rhombohedral perovskite praseodymium aluminate
functional: r²SCAN0
remark: 4f levels left out
theoretical band gap: 6.55 eV

Y2Mo4O15 [P21/c]
functional: optB86b-vdW
theoretical band gap: 3.31 eV
measured: optical gap = 3.5 eV (roughly, from a Tauc plot for an indirect gap, at an unstated temperature, by diffuse reflectance, on a powder)

orthorhombic Bi6Cu3S10I [Pnma, orthorhombic]
functional: PBE
theoretical band gap: 0.55 eV

trigonal CsTa3O6(SeO3)2 [P-3m1, trigonal]
functional: HSE06, corrected for spin-orbit coupling
theoretical band gap: 4.13 eV

Ga4SnSe7 [Pc], on the r2SCAN+rVV10 structure
functional: DD-r²SCANH with spin-orbit coupling
theoretical band gap: 2.93 eV
measured: band gap = 2.55 eV

α-iron tetraphosphide [P2_1/c, monoclinic], at the r²SCAN equilibrium geometry
functional: HSE06
theoretical band gap: 2.05 eV
measured: band gap = 0.32 eV (monoclinic, 300 K, thermal gap, twice the resistivity activation energy, resistivity vs temperature)

yellow indium(I) chloride
functional: r²SCAN0
theoretical band gap: 3.72 eV

rocksalt neodymium nitride
functional: LDA
remark: 4f levels left out
theoretical band gap: 0.00 eV

monoclinic Rb2Zn3(SeO3)4 [P2_1/c, monoclinic], at the r²SCAN equilibrium geometry
functional: r²SCANh
theoretical band gap: 5.41 eV

KBH4 [P42/nmc]
functional: r²SCANh
theoretical band gap: 7.28 eV

orthorhombic In2Te3 (indium(III) telluride) [Imm2, orthorhombic], at the r2SCAN+rVV10 geometry
functional: LC-ωPBE
theoretical band gap: 5.30 eV
measured: In2Te3 (defect zincblende, F-43m): band gap = 1.12 eV

tetragonal VMoO5 (vanadyl molybdate) [P4/n, tetragonal]
functional: B3LYP
theoretical band gap: 3.50 eV
measured: band gap = 1.6 eV (photoacoustic spectroscopy)